Calculated properties

Crystal; Space group; Case; Method; Remark; Result; experimental value
hafnium tin oxide (HfSn3O8); C222, No. 21; -; mBJ; -; electron band mass 0.42 mₑ; -
MgGa2GeN4; Pmm2, No. 25; +2% biaxial strain in the (001) plane, other dimensions held; PET-MAD-S 1.6 (machine-learned potential); -; "E_strained − E_unstrained 10.30 meV atom⁻¹; half-trace of the in-plane stress tensor (compression negative) 6.768 GPa"; -
CsLaCl4; R-3m; at 3 GPa; DFT (PBE); -; volume 31.0 Å3/atom; -
8H-SiC; -; +2% biaxial strain in the (0001) plane, other dimensions held; GFN1-xTB (tight binding); -; "E_strained − E_unstrained 14.13 meV atom⁻¹; half-trace of the in-plane stress tensor (compression negative) 9.618 GPa"; -
indium hafnium tantalum silicide (In2HfTaSi2); P-3m1, No. 164; -; DFT (PBE); -; enthalpy of formation 0.22 eV atom⁻¹; -
corundum-type In2O3; -; -; MACE-MPA-0 (machine-learned potential); -; volume 13.2 Å3/atom; volume = 12.61 Å³/atom (diffraction)
InGaN2; P3m1; -1.2% uniaxial strain along [0001]; MS2; -; theoretical lowest direct band-gap energy E_dir 0.404 eV; In0.5Ga0.5N (alloy, wurtzite, P63mc): band gap = 1.75 eV (film, 295 K, optical absorption)
hexagonal FeGe; P6/mmm, No. 191; no spin; r2SCAN meta-GGA; doubtful; average DOS within approximately ±0.4 eV of the Fermi level 1.498 states/eV per atom; -
aluminum gallium sulfide (Al3GaS6); R3, No. 146; -; DFT (PBE); -; static dielectric constant κ 18.6; -
lanthanum iron aluminum oxide (La2FeAlO6); R-3, No. 148; -0.8% biaxial strain in the (0001) plane; DFT (PBE); -; largest atomic spin magnetic moment 3.971 μ_B; -
RbAsF6; R-3, No. 148; at 6 GPa; GW (G0W0 from PBE); -; theoretical lowest direct band-gap energy E_dir 9.941 eV; -
AlB3N4; P-4m2, No. 115; +3% biaxial strain in the (110) plane, other dimensions held; r2SCAN meta-GGA; -; electron band mass 0.46 mₑ; -
SbAs; R3m, No. 160; +3% shear strain between [11-20] and [0001]; DFT (PBEsol); -; "average DOS within approximately ±0.2 eV of the Fermi level 0.080 states/eV per atom; E_strained − E_unstrained 3.306 meV atom⁻¹; τ 1.406 GPa"; -
Rb2SrSnIBr5; Pmmm; at 1 GPa; DFT (PBEsol); -; volume 39.4 Å3/atom; -
scandium indium aluminum oxide (Sc2InAlO6); P-6m2, No. 187; on the lattice of Sc2YAlO6; DFT (PBEsol); -; electron band mass 0.51 mₑ; -
Ag2GaAlO4; P-3m1; -; DFT-LDA; -; volume 11.2 Å3/atom; -
Mg4H7F; Amm2; -; DFT (PBEsol); -; static dielectric constant κ 9.6; -
NiAl7; P-6m2; +1.5% biaxial strain in the (0001) plane; EAM (force field); -; "E_strained − E_unstrained 2.935 meV atom⁻¹; half-trace of the in-plane stress tensor (compression negative) 1.882 GPa"; -
C15 Mg2La; Fd-3m; -; DFT (PBEsol); -; enthalpy of formation -0.11 eV atom⁻¹; -
CdZnO2; P-4m2; +2.4% biaxial strain in the (001) plane; PET-MAD-S 1.6 (machine-learned potential); without LO-TO splitting; highest phonon wavenumber at q = 0 (without LO–TO splitting) 483 cm-1; -
CuI2; P4/mmm; -; PBE+D3(BJ); -; "length of lattice vector a 5.187 Å; lattice constant c 4.169 Å; D_calc 4.699 g/cc; mean nearest-neighbour distance 2.593 Å"; -
ScBN2; P4/mmm; -; SCAN; -; volume 9.3 Å3/atom; -
lead titanium oxide (PbTiO3); P4mm, No. 99; -; vdW-DF-C09; without LO-TO splitting; highest phonon wavenumber at q = 0 (without LO–TO splitting) 571 cm-1; highest zone-centre phonon = 794 cm⁻¹ (tetragonal, single crystal, A1(LO3) mode, Raman)
Al2PAs; Pmn21, No. 31; -; HSE06 hybrid DFT; -; theoretical lowest direct band-gap energy E_dir 2.151 eV; -
β′-CuZn; -; -; MACE-MPA-0 (machine-learned potential); -; compression modulus 112 GPa; bulk modulus = 116.2 GPa (298 K, adiabatic)
ScAlO3; C2/m; -; DFT (PBEsol); -; "frequency of the lowest Γ-point optical mode (negative values denote imaginary frequencies) 109.3 cm-1; mean clamped-ion dielectric constant 3.811; long-wavelength index of refraction (isotropic average) 1.952"; -
indium gallium aluminum phosphide (InGa2AlP4); Cm, No. 8; -2% biaxial strain in the (010) plane; HSE06@PBE; -; theoretical electronic band gap 1.98 eV; -
Ga3P2Sb; P3m1, No. 156; -; PBE+D3(BJ); doubtful; "elastic stiffness c13 35.77 GPa; elastic stiffness c33 142.3 GPa; elastic stiffness c44 35.11 GPa"; -
SnMgGe2N4; Cm, No. 8; -1.2% biaxial strain in the (001) plane; DFT (PBEsol); -; volume 13.1 Å3/atom; -
Sc2Al2C2Sn; R3m, No. 160; -; DFT (PBEsol); -; average DOS within approximately ±0.2 eV of the Fermi level 0.434 states/eV per atom; -
zirconium oxide (ZrO2); Pca21, No. 29; -1% biaxial strain in the (001) plane; DFT (PBEsol); doubtful; electron band mass 1.20 mₑ; -
zirconium titanium oxide (ZrTi3O8); C222, No. 21; +1.5% uniaxial strain along [010]; r2SCANh; -; theoretical electronic band gap 3.52 eV; -